First-principles data

Task: estimate the DFT (PBEsol) result for trigonal VHfNbC3 (No. 164).
Answer: DOS within ~0.4 eV of E_F 0.366 states/eV per atom, Hill-averaged shear modulus G_H 206.8 GPa, aggregate Young's modulus Y (VRH) 501.9 GPa, elastic tensor component C11 555.5 GPa, elastic tensor component C12 143.9 GPa and elastic tensor component C13 176.7 GPa

Task: estimate the r2SCAN meta-GGA result for monoclinic Na2ScMnSe4 (No. 10).
Answer: DOS within ~0.4 eV of E_F 0.231 states/eV per atom, spin polarization ratio near the Fermi energy 95.19 %, highest Gamma-point phonon wavenumber of the calculated cell 263.0 cm^-1 and max. atomic spin moment m_s 4.107 Bohr magnetons

Task: estimate the r2SCAN meta-GGA result for MnNi2AuN (P4/mmm).
Answer: DOS within ~0.4 eV of E_F 0.539 states/eV per atom, spin polarization ratio near the Fermi energy -24.54 %, highest Gamma-point phonon wavenumber of the calculated cell 549.9 cm^-1 and max. atomic spin moment m_s 3.472 Bohr magnetons

Q: What does r2SCAN+rVV10+SOC give for rhombohedral BaCa3Sn8 (No. 155)?
A: The DOS within ~0.4 eV of E_F is 0.229 states/eV per atom.

Q: What does optB86b-vdW give for orthorhombic HfZr2Ta3Mn6 (No. 65)?
A: The DOS within ~0.4 eV of E_F is 0.898 states/eV per atom, the spin polarization ratio near the Fermi energy is -16.83 % and the max. atomic spin moment m_s is 0.261 Bohr magnetons.

Task: estimate the r2SCAN meta-GGA result for cubic Sc6AlFeO2 (No. 225).
Answer: DOS within ~0.4 eV of E_F 0.679 states/eV per atom, spin polarization ratio near the Fermi energy -27.19 % and max. atomic spin moment m_s 3.046 Bohr magnetons

Task: estimate the DFT (PBEsol) result for ZrTiNbAu (Cmm2).
Answer: DOS within ~0.4 eV of E_F 1.031 states/eV per atom and highest Gamma-point phonon wavenumber of the calculated cell 251.9 cm^-1

Q: What does PBEsol+SOC give for Fe3Zn (R-3m)?
A: The DOS within ~0.4 eV of E_F is 0.958 states/eV per atom, the max. atomic spin moment m_s is 2.459 Bohr magnetons and the maximum absolute site-resolved orbital moment m_orb is 0.057 Bohr magnetons.

Q: What does r2SCAN+SOC give for triclinic Cd2SnPbGe2P2As2 (No. 1)?
A: The DOS within ~0.4 eV of E_F is 0.091 states/eV per atom and the mixing enthalpy with respect to P1 CdSnGePAs and P1 CdPbGePAs is 2.825 meV per atom.

Q: What does DFT (PBEsol) give for triclinic V2Zn3 (No. 2)?
A: The DOS within ~0.4 eV of E_F is 0.708 states/eV per atom, the spin polarization ratio near the Fermi energy is -2.55 %, the highest Gamma-point phonon wavenumber of the calculated cell is 283.1 cm^-1 and the max. atomic spin moment m_s is 0.215 Bohr magnetons.

Task: estimate the HSE06 hybrid DFT result for PtGe2 (Pnnm).
Answer: DOS within ~0.4 eV of E_F 0.290 states/eV per atom

Task: estimate the DFT-LDA result for hexagonal HfAgGa (No. 187).
Answer: DOS within ~0.4 eV of E_F 0.550 states/eV per atom

Task: estimate the HISS+SOC result for orthorhombic YRu2GeSi (No. 42).
Answer: DOS within ~0.4 eV of E_F 0.317 states/eV per atom

Q: What does vdW-DF3-opt1 give for TaNb3V4Al4 (Pmm2)?
A: The DOS within ~0.4 eV of E_F is 0.877 states/eV per atom.

Task: estimate the MS1 result for tetragonal ReO3 (No. 123).
Answer: DOS within ~0.4 eV of E_F 0.217 states/eV per atom and ΔE (vs. Pm-3m phase) -3.26 meV per atom

Q: What does rev-vdW-DF2 give for YPbGe (Pm) (remark: doubtful)?
A: The DOS within ~0.4 eV of E_F is 0.509 states/eV per atom.

Task: estimate the HSE06 hybrid DFT result for orthorhombic Nb3CO2 (No. 38).
Answer: DOS within ~0.4 eV of E_F 0.264 states/eV per atom

Task: estimate the MGGAC result for rhombohedral Ba2Pt (No. 166).
Answer: DOS within ~0.4 eV of E_F 0.669 states/eV per atom

Q: What does HSE06 hybrid DFT give for Ta3Nb3Mo2WMn3 (Imm2)?
A: The DOS within ~0.4 eV of E_F is 0.604 states/eV per atom and the mixing enthalpy with respect to F-43m TaNbMoMn and F-43m TaNbWMn is -0.797 meV per atom.

Q: What does WC give for TaTi2C3 (P-6m2)?
A: The DOS within ~0.4 eV of E_F is 0.513 states/eV per atom.

Q: What does HSE06 hybrid DFT give for tetragonal NiPt5Co2 (No. 139)?
A: The DOS within ~0.4 eV of E_F is 0.404 states/eV per atom, the spin polarization ratio near the Fermi energy is -6.39 %, the max. atomic spin moment m_s is 2.468 Bohr magnetons and the mixing enthalpy with respect to Pm-3m Ni3Co and Pm-3m Pt3Co is -75.66 meV per atom.

In experiments on Mn3N2 (I4/mmm), the ordered moment is 3.4 μB (for Mn, 11 K, neutron powder diffraction).
Task: estimate the PBEsol+SOC result for eta-Mn3N2.
Answer: DOS within ~0.4 eV of E_F 0.515 states/eV per atom, max. atomic spin moment m_s 3.163 Bohr magnetons and maximum absolute site-resolved orbital moment m_orb 0.014 Bohr magnetons

Task: estimate the HSE06 hybrid DFT result for tetragonal Fe2SiGe (No. 123).
Answer: DOS within ~0.4 eV of E_F 0.089 states/eV per atom, highest Gamma-point phonon wavenumber of the calculated cell 373.2 cm^-1 and mixing enthalpy with respect to Pm-3m FeSi and Pm-3m FeGe 43.82 meV per atom

Q: What does r2SCAN+SOC give for HfZr3Au8 (Immm)?
A: The DOS within ~0.4 eV of E_F is 0.484 states/eV per atom.